DFT results

Experimentally, unstrained V2O5 (orthorhombic layered (Pmmn)) has an optical gap of 2.3 eV (single crystal, 300 K, transmission EELS). According to WC, shcherbinaite (V₂O₅) (+0.75% [010]/[001] shear strain) has a computed E_gap of 1.65 eV.
According to GW (G0W0 from PBEsol), Al2GeS (I-42d) (at 4 GPa) has a computed E_gap of 1.67 eV.
In the lab, YScO3 (amorphous) shows a band gap of 6.0 eV (film). According to GW (G0W0 from r2SCAN), orthorhombic YScO₃ (#62) (-2% uniaxial strain parallel to [001]) has a computed E_gap of 6.87 eV.
At the DFT-HSE06 level, TiSnPtS6 (P3m1) (-0.8% biaxial strain in the (0001) plane) shows a computed E_gap of 1.00 eV.
At the r2SCANh level, monoclinic C₄MnNSe₅ (#15) shows a computed E_gap of 1.60 eV.
At the DFT-PBEsol level, Zr2AuGa3 (R-3m) shows a computed E_gap of 0.00 eV.
According to DFT-HSE06, orthorhombic HfTi₂Ni₄Sb₄ (#40) has a computed E_gap of 0.78 eV.
According to DFT (LDA), cubic VBiO₃ (#221) (remark: not the ground state) has a computed E_gap of 0.00 eV.
At the optB88-vdW level, SrAgAl3Ga3 (P4mm) (-1.5% biaxial strain in the (100) plane) shows a computed E_gap of 0.00 eV.
At the DFT-HSE06 level, Zr4PSe5 (C2/m) shows a computed E_gap of 0.00 eV.
According to DFT-PBEsol, tetragonal Sr₂Sc₂O₅ (#123) (-3% uniaxial strain parallel to [100]) has a computed E_gap of 2.13 eV.
According to r2SCAN0, cubic CaH₂ (#225) (+1% equibiaxial strain in (001)) has a computed E_gap of 2.02 eV.
According to vdW-DF-C09, orthorhombic GeH₃Cl (#36) has a computed E_gap of 4.73 eV.
According to DFT-HSE06, MgLa2Cu3Al4 (P-4m2) (-3.6% biaxial strain in the (100) plane, other dimensions held) has a computed E_gap of 0.00 eV.
At the LAK level, orthorhombic Ru₃Rh (#25) (same cell size and shape as Ru₃Co) shows a computed E_gap of 0.00 eV.
At the HSE06+D3(BJ) level, Ga7AlTe2Se6 (P3m1) shows a computed E_gap of 1.51 eV.
According to BLYP, trigonal GaAl₂As₃ (#156) ((0001)-plane biaxial strain: +3.6%, cell clamped out of plane) has a computed E_gap of 0.55 eV.
At the DFT-r2SCAN level, In7GaP2As6 (Pmm2) shows a computed E_gap of 0.30 eV.
According to DFT-PBEsol, rhombohedral Ti₂RhAl₂ (#160) has a computed E_gap of 0.00 eV.
At the DFT-PBEsol level, orthorhombic Co₅Mn₃ (#25) shows a computed E_gap of 0.00 eV.
At the HSE06+D3(BJ) level, monoclinic WSnS₄ (#8) shows a computed E_gap of 0.00 eV.
At the HSE06+D3(BJ) level, TiPt2S2Se4 (P-3m1) (-2% biaxial strain in the (0001) plane) shows a computed E_gap of 0.25 eV.
At the SCAN level, rhombohedral LiLuS₂ (#166) ((0001)-plane biaxial strain: -4.5%, cell clamped out of plane) shows a computed E_gap of 1.91 eV.
At the DFT-r2SCAN level, orthorhombic TiPt₃Al₅ (#44) (+1% uniaxial strain parallel to [100]) shows a computed E_gap of 0.00 eV.